MgPbO₂ (P4/nmm, tetragonal), -0.8% uniaxial strain parallel to [001] by DFT (PBEsol) -> lowest optical phonon at the zone centre (negative if imaginary) -100.3 cm⁻¹, mean electronic relative permittivity 4.472
B2 MgAu by DFT (PBEsol) -> density of states within about 0.2 eV of the Fermi level 0.271 states/eV per atom, mean Fermi velocity 13.05 10⁵ m/s, Drude plasma energy (mean over directions) 8.836 eV, resistivity times mean free path, ρλ (mean over directions) 8.734 10⁻¹⁶ Ω m²
Ti₃Ge₂Si (P6₃/mmc, hexagonal) by PET-MAD-S 1.6 (machine-learned potential) -> bulk modulus 112 GPa
Bi2Sb2Se3Te3 (Pm), +4.5% shear strain between [100] and [010] by PBE+D3(BJ) -> theoretical smallest direct gap 0.189 eV
WMoP₂Br₂ (P-6m2, hexagonal) by rev-vdW-DF2 -> formation energy -0.05 eV/atom
Y₂ScAlO₆ (R-3, rhombohedral) by DFT (PBEsol) (remark: without LO-TO splitting) -> highest zone-center phonon 714 cm-1
W₂S₃Se (Cm, monoclinic), (100) in-plane biaxial strain of +2% by PBE0 -> theoretical smallest direct gap 2.740 eV
FeCoPt₂ (Cmmm, orthorhombic) by DFT (PBE) -> formation energy -0.17 eV/atom
WReO₆ (P4/mmm, tetragonal), +2% uniaxial strain parallel to [001] by DFT-LDA -> theoretical band gap 0.00 eV
Li₂Cu₂NCl (Immm, orthorhombic), (010) in-plane biaxial strain of +1.5% by DFT (PBEsol) -> energy relative to the unstrained cell 1.330 meV/atom, mean in-plane stress, positive in tension 0.875 GPa
KLiTa₂O₆ (R3, rhombohedral), +3% uniaxial strain parallel to [0001] by DFT (PBE) -> theoretical smallest direct gap 2.861 eV
CoPtAl₂ (P4/mmm, tetragonal), at a pressure of 6 GPa by PET-OMat-S (machine-learned potential) -> volume 12.8 Å³/atom
TmN (Fm-3m) by MACE-MPA-0 (machine-learned potential) (remark: not the ground state; without LO-TO splitting) -> highest zone-center phonon 226 cm-1
WMo₂ReS₈ (Cm, monoclinic), -1.5% uniaxial strain parallel to [010] by r2SCAN+D3(BJ) -> longest distance from Re to its first shell of neighbours 2.399 Å, mean transverse strain 0.391 %
LuPb₂VO₆ (P4/mmm, tetragonal) by CHGNet 0.3.0 (machine-learned potential) -> lowest optical phonon at the zone centre (negative if imaginary) -303.9 cm⁻¹
InAlN2 (Cm), +1.6% biaxial strain in the (001) plane, other dimensions held by HSE06@PBE -> theoretical smallest direct gap 2.107 eV [experiment: Al0.5In0.5N (alloy, wurtzite, P63mc): optical gap = 2.56 eV (film, sputtered on sapphire, degenerate n-type 10^20-10^21 cm-3, Burstein-Moss shifted)]
BaAg₂O₂ (P-3m1, trigonal) by DFT (PBE) -> bulk modulus 68 GPa
Bi₂Sb₄Se₂Te₇ (C2/m, monoclinic), +1.6% uniaxial strain parallel to [010] by PBE+D3(BJ) -> longest distance from Sb to its first shell of neighbours 3.102 Å, mean transverse strain -0.542 %
orthorhombic perovskite barium metaplumbate by vdW-DF2 -> volume 18.0 Å³/atom [experiment: volume = 15.44 Å³/atom (diffraction)]
In₄BrSe₂S (Cm, monoclinic) by MACE-MPA-0 (machine-learned potential) -> volume 30.8 Å³/atom
Sn₂SSe₃ (P3m1, trigonal) by PET-MAD-S 1.6+D3(BJ) (machine-learned potential) -> volume 25.2 Å³/atom
WZ indium arsenide, (0001) in-plane biaxial strain of +3% by DFT-LDA -> energy relative to the unstrained cell 17.53 meV/atom, mean in-plane stress, positive in tension 3.349 GPa
anti-K2NiF4-type Sr₄P₂O by revPBE+D3(BJ) -> electron effective mass 0.30 m_e
Co₂NiSi₆ (Immm, orthorhombic), +1.5% uniaxial strain parallel to [001] by MACE-MPA-0 (machine-learned potential) -> energy relative to the unstrained cell 1.809 meV/atom, uniaxial stress, positive in tension 2.946 GPa